Calculated properties

Hg5S4Te (space group I-4m2, tetragonal); Stillinger-Weber (force field); shear modulus (Hill average) 20.15 GPa; Young's modulus (Hill average) 54.49 GPa; elastic constant C11 86.80 GPa; elastic constant C12 43.36 GPa; elastic constant C13 52.56 GPa; elastic constant C33 83.12 GPa
NbOSe (space group Cmmm, orthorhombic); SevenNet-0 (machine-learned potential); shear modulus (Hill average) 45.68 GPa; Young's modulus (Hill average) 122.4 GPa
CoCd3S4 (space group Amm2, orthorhombic); PET-OMat-S (machine-learned potential); shear modulus (Hill average) 21.19 GPa; Young's modulus (Hill average) 56.57 GPa; Poisson's ratio (Hill average) 0.335; longitudinal speed of sound in a polycrystal 4.339 km/s; transverse speed of sound in a polycrystal 2.163 km/s; elastic Debye temperature 250.4 K
α-cristobalite SiO2 (space group P41212); rigid-ion Morse (force field); shear modulus (Hill average) 38.96 GPa; Young's modulus (Hill average) 66.47 GPa; elastic constant C11 61.24 GPa; elastic constant C12 8.71 GPa; elastic constant C13 -4.92 GPa; elastic constant C33 40.70 GPa [experimental value: shear modulus = 39.1 GPa (α-cristobalite, 298 K, Voigt-Reuss-Hill average), Young's modulus = 65.2 GPa (Hill average of Brillouin-scattering elastic constants), C11 = 59.4 GPa (Brillouin scattering), C12 = 3.8 GPa (Brillouin scattering), C13 = -4.4 GPa (Brillouin scattering), C33 = 42.4 GPa (single crystal, Brillouin scattering)]
SiGe (space group Pmma, orthorhombic); DFT (r2SCAN); shear modulus (Hill average) 62.80 GPa; Young's modulus (Hill average) 151.0 GPa; energy relative to the Cm structure 0.91 meV/atom
NiPdFe2B2 (space group Cm, monoclinic); PET-OMat-S (machine-learned potential); shear modulus (Hill average) 74.87 GPa; Young's modulus (Hill average) 197.9 GPa; Poisson's ratio (Hill average) 0.321; longitudinal speed of sound in a polycrystal 5.809 km/s; transverse speed of sound in a polycrystal 2.980 km/s; elastic Debye temperature 464.4 K
MoTi2N3 (space group P-3m1, trigonal); SevenNet-0 (machine-learned potential); shear modulus (Hill average) 90.93 GPa; Young's modulus (Hill average) 247.1 GPa; elastic constant C11 406.6 GPa; elastic constant C12 210.9 GPa; elastic constant C13 249.6 GPa; elastic constant C33 390.1 GPa
L12 GaPt3 (space group Pm-3m, cubic); CHGNet 0.3.0 (machine-learned potential); shear modulus (Hill average) 14.35 GPa; Young's modulus (Hill average) 42.08 GPa; elastic constant C11 232.6 GPa; elastic constant C12 199.3 GPa; elastic constant C44 12.99 GPa; Poisson's ratio (Hill average) 0.467
Co2Cu2Ru (space group I4/mmm, tetragonal); MACE-MPA-0 (machine-learned potential); shear modulus (Hill average) 73.42 GPa; Young's modulus (Hill average) 194.7 GPa; elastic constant C11 287.9 GPa; elastic constant C12 138.5 GPa; elastic constant C13 148.0 GPa; elastic constant C33 236.0 GPa
Sn2SrCaO6 (space group Fm-3m, cubic); DFT-PBE; shear modulus (Hill average) 87.21 GPa; Young's modulus (Hill average) 218.6 GPa; elastic constant C11 287.7 GPa; elastic constant C12 77.45 GPa; elastic constant C44 76.96 GPa
Cu2BaSe2 (space group I4/mmm, tetragonal); DFT-PBE; shear modulus (Hill average) 19.84 GPa; Young's modulus (Hill average) 53.22 GPa; elastic constant C11 107.1 GPa; elastic constant C12 19.17 GPa; elastic constant C13 39.48 GPa
ZnHgSTe (space group P4/mmm); MACE-MPA-0 (machine-learned potential); shear modulus (Hill average) 21.57 GPa; Young's modulus (Hill average) 57.26 GPa; elastic constant C11 73.04 GPa; elastic constant C12 37.03 GPa; elastic constant C13 44.00 GPa; elastic constant C33 117.3 GPa
ScGaCu2O4 (space group P-3m1, trigonal); DFT-PBEsol; shear modulus (Hill average) 50.21 GPa; Young's modulus (Hill average) 135.8 GPa; elastic constant C11 215.6 GPa; elastic constant C12 80.59 GPa; elastic constant C13 109.0 GPa
TiSiC2 (space group P3m1, trigonal); DFT-PBE; shear modulus (Hill average) 69.44 GPa; Young's modulus (Hill average) 184.8 GPa; elastic constant C11 328.9 GPa; elastic constant C12 110.6 GPa; elastic constant C13 101.4 GPa
Cd2SSe (space group P-4m2, tetragonal); DFT-PBE; shear modulus (Hill average) 16.01 GPa; Young's modulus (Hill average) 43.34 GPa; elastic constant C11 76.06 GPa; elastic constant C12 28.68 GPa; elastic constant C13 43.13 GPa
beta-silicon carbide; DFT (LDA); shear modulus (Hill average) 192.1 GPa; Young's modulus (Hill average) 449.7 GPa; elastic constant C11 399.8 GPa; elastic constant C12 141.3 GPa; elastic constant C44 250.5 GPa [experimental value: shear modulus = 186 GPa (β), Young's modulus = 440 GPa (3C), C11 = 395 GPa, C12 = 142 GPa (cubic), C44 = 256 GPa (β, single crystal, 298 K)]
MoWN2 (space group P63/mmc, hexagonal); PET-MAD-S 1.6 (machine-learned potential); shear modulus (Hill average) 169.4 GPa; Young's modulus (Hill average) 427.5 GPa; elastic constant C11 489.6 GPa; elastic constant C12 215.7 GPa; elastic constant C13 171.3 GPa; elastic constant C33 596.6 GPa
AlGa2Sb3 (space group P3m1, trigonal); PET-MAD-S 1.6+D3(BJ) (machine-learned potential); shear modulus (Hill average) 27.39 GPa; Young's modulus (Hill average) 69.89 GPa; elastic constant C11 94.82 GPa; elastic constant C12 33.57 GPa; elastic constant C13 27.40 GPa; elastic constant C33 101.2 GPa
rocksalt tin monoselenide; DFT-PBE; shear modulus (Hill average) 29.61 GPa; Young's modulus (Hill average) 73.86 GPa; elastic constant C11 123.6 GPa; elastic constant C12 11.24 GPa; elastic constant C44 18.71 GPa; Poisson's ratio (Hill average) 0.247 [experimental value: SnSe (Pnma): shear modulus = 9.7 GPa (ultrasonic pulse echo), Poisson's ratio = 0.37 (ultrasonic pulse echo); SnSe (α, Pnma): Young's modulus = 39 GPa]
Ru (ruthenium), pressure: 4 GPa; EAM (force field); shear modulus (Hill average) 184.0 GPa; Young's modulus (Hill average) 512.6 GPa; elastic constant C11 1002 GPa; elastic constant C12 666.0 GPa; elastic constant C13 681.7 GPa; elastic constant C33 1142 GPa [experimental value: Ru (P63/mmc) at ambient pressure: shear modulus = 170 GPa (296 K), Young's modulus = 475.8 GPa (single crystal, Hill average of measured single-crystal constants); Ru (hcp, P63/mmc) at ambient pressure: C11 = 569.9 GPa (single crystal, 173 K), C33 = 624.2 GPa (single crystal, 298 K, adiabatic); Ru (hexagonal, P63/mmc) at ambient pressure: C12 = 188 GPa (single crystal, 298 K), C13 = 167.4 GPa (single crystal, 293 K, ultrasonic)]
FeRuTe4 (space group P2/m, monoclinic); MACE-MPA-0 (machine-learned potential); shear modulus (Hill average) 64.94 GPa; Young's modulus (Hill average) 157.7 GPa; Poisson's ratio (Hill average) 0.214; longitudinal speed of sound in a polycrystal 4.659 km/s; transverse speed of sound in a polycrystal 2.811 km/s; elastic Debye temperature 327.9 K
ZnHgSe2 (space group P63mc, hexagonal); DFT-PBEsol; shear modulus (Hill average) 19.15 GPa; Young's modulus (Hill average) 51.58 GPa; elastic constant C11 78.91 GPa; elastic constant C12 44.27 GPa; elastic constant C13 39.75 GPa; elastic constant C33 101.0 GPa
CaMg4La (space group F-43m); MACE-MPA-0 (machine-learned potential); shear modulus (Hill average) 20.03 GPa; Young's modulus (Hill average) 49.43 GPa; elastic constant C11 54.64 GPa; elastic constant C12 19.12 GPa; elastic constant C44 21.71 GPa
PbCa3O (space group Pm-3m, cubic), in the unit cell of Ba3PbO; WC (remark: doubtful); shear modulus (Hill average) 11.72 GPa; Young's modulus (Hill average) 20.80 GPa; elastic constant C11 10.82 GPa; elastic constant C12 3.08 GPa; elastic constant C44 23.54 GPa; Poisson's ratio (Hill average) -0.113